{"formula": "MnBi2Te4", "case": "two-dimensional structure, +6% biaxial strain in its plane", "xc": "WC", "calculated band-gap energy [eV]": 0.3}
{"formula": "purple plague (AuAl2)", "sg": "Fm-3m", "xc": "GGA-PBEsol", "electronic DOS in a window of about ±0.2 eV centered on the Fermi energy [states/eV per atom]": 0.301, "mean magnitude of the group velocity on the Fermi surface [10⁵ m/s]": 10.96, "modulus of rigidity (Hill average) [GPa]": 41.93, "isotropic Young's modulus in the Voigt–Reuss–Hill (VRH) scheme [GPa]": 112.2, "stiffness matrix element C11 [GPa]": 154.6, "stiffness matrix element C12 [GPa]": 95.70}
{"formula": "BiInAsSb", "sg": "R3m", "case": "on the lattice of BiAlAsSb", "xc": "DFT-LDA", "remark": "doubtful", "mean magnitude of the group velocity on the Fermi surface [10⁵ m/s]": 10.34}
{"formula": "TiGePTe2", "case": "two-dimensional structure", "xc": "rev-vdW-DF2", "electronic DOS in a window of about ±0.2 eV centered on the Fermi energy [states/eV per atom]": 0.408}
{"formula": "monoclinic PtNi2GeSi2", "sg": "No. 6", "xc": "PET-OMat-S (machine-learned potential)", "lowest optical-branch frequency at the BZ center (negative for an imaginary mode) [cm⁻¹]": 65.27}
{"formula": "Ga3AlO6", "sg": "R3", "case": "+4.5% biaxial strain in the (0001) plane", "xc": "PET-OMat-S (machine-learned potential)", "mean atomic volume [Å³ per atom]": 10}
{"formula": "tetragonal KMgAs", "sg": "No. 129", "case": "on the lattice of KMgSb", "xc": "PBEsol+D3(BJ)", "remark": "without LO-TO splitting", "highest Γ-point phonon frequency [cm⁻¹]": 286}
{"formula": "anatase-type zirconia", "sg": "No. 141", "case": "+1% uniaxial strain along [001]", "xc": "GGA-PBEsol", "average transverse strain [%]": -0.326}
{"formula": "NbCoTe2", "case": "two-dimensional structure, +1% biaxial strain in its plane", "xc": "MACE-MPA-0 (machine-learned potential)", "lowest optical-branch frequency at the BZ center (negative for an imaginary mode) [cm⁻¹]": 21.66}
{"formula": "wurtzite gallium antimonide", "xc": "GGA-PBEsol", "ρ [g cm⁻³]": 5.607, "average nearest-neighbour interatomic distance [Å]": 2.638, "lattice parameter a [Å]": 4.299, "unit cell dimension c [Å]": 7.086, "⟨d⟩ from the Sb site to its 4 NNs [Å]": 2.641, "experiment": "GaSb (F-43m): density = 5.62 g/cm³ (298 K)"}
{"formula": "rhombohedral PbCdTe2", "sg": "No. 166", "xc": "DFT-LDA", "mean atomic volume [Å³ per atom]": 30}
{"formula": "monoclinic RuNi3Ge3Si", "sg": "No. 6", "case": "+1.2% biaxial strain in the (001) plane", "xc": "SevenNet-0 (machine-learned potential)", "remark": "doubtful: it relaxed to a cell whose proportions differ from the given one's by over 8%", "strain energy per atom [meV/atom]": 1.494, "mean in-plane stress (negative in compression) [GPa]": 1.397}
{"formula": "trigonal Cd4SSe2Te", "sg": "No. 156", "case": "-0.5% biaxial strain in the (0001) plane", "xc": "r²SCAN", "lattice parameter a [Å]": 4.350, "unit cell dimension c [Å]": 14.33, "ρ [g cm⁻³]": 5.425, "average nearest-neighbour interatomic distance [Å]": 2.638, "shortest Te–neighbor distance in the first coordination shell [Å]": 2.769, "largest Te–ligand distance in the first coordination shell [Å]": 2.833}
{"formula": "trigonal SnPd2Te4Se2", "sg": "No. 156", "xc": "PBE+D3(BJ)", "electronic DOS in a window of about ±0.2 eV centered on the Fermi energy [states/eV per atom]": 0.463}
{"formula": "ScVC2", "sg": "R-3m", "case": "+1.2% biaxial strain in the (10-10) plane", "xc": "GGA-PBE", "electronic DOS in a window of about ±0.2 eV centered on the Fermi energy [states/eV per atom]": 0.223, "mean magnitude of the group velocity on the Fermi surface [10⁵ m/s]": 4.103, "strain energy per atom [meV/atom]": 4.002, "mean in-plane stress (negative in compression) [GPa]": 5.354}
{"formula": "SnGeBi4Te8", "case": "two-dimensional structure, +2% uniaxial strain in its plane, at right angles to a shortest lattice vector", "xc": "HSEsol", "calculated direct band gap [eV]": 0.622}
{"formula": "tetragonal LiMnVF6", "sg": "No. 102", "xc": "r²SCAN", "mean atomic volume [Å³ per atom]": 11, "experiment": "volume = 11.72 Å³/atom (293 K, diffraction)"}
{"formula": "Ni6MgAlC2", "sg": "P4/mmm", "case": "+3% biaxial strain in the (001) plane", "xc": "GGA-PBE", "lattice parameter a [Å]": 3.906, "unit cell dimension c [Å]": 7.471, "ρ [g cm⁻³]": 6.228, "average nearest-neighbour interatomic distance [Å]": 2.063, "shortest Al–neighbor distance in the first coordination shell [Å]": 2.598, "largest Al–ligand distance in the first coordination shell [Å]": 2.762}
{"formula": "indium(III) telluride (In2Te3)", "case": "two-dimensional structure", "xc": "PBE+D3", "ionization potential [eV]": 4.8}
{"formula": "B2 AuZn", "case": "at 5 GPa", "xc": "GGA-PBEsol", "electronic DOS in a window of about ±0.2 eV centered on the Fermi energy [states/eV per atom]": 0.228, "mean magnitude of the group velocity on the Fermi surface [10⁵ m/s]": 15.30, "T_m [K]": 1026, "experiment": "AuZn (Pm-3m) at ambient pressure: melting point = 760 °C"}
{"formula": "wurtzite boron phosphide", "sg": "No. 186", "xc": "DFT-LDA", "mean atomic volume [Å³ per atom]": 11, "experiment": "BP (F-43m): volume = 11.68 Å³/atom (diffraction)"}
{"formula": "hexagonal YAgO2", "sg": "No. 194", "case": "+1.2% biaxial strain in the (0001) plane", "xc": "optB88-vdW", "strain energy per atom [meV/atom]": 2.627, "mean in-plane stress (negative in compression) [GPa]": 2.108}
{"formula": "monoclinic ZrPtSe4", "sg": "No. 13", "case": "+0.5% biaxial strain in the (100) plane", "xc": "HSE06@PBE", "calculated band-gap energy [eV]": 0.8}
{"formula": "rhombohedral Sn2HfZrO6", "sg": "No. 160", "xc": "GGA-PBEsol", "m_e* [m_0]": 0.39}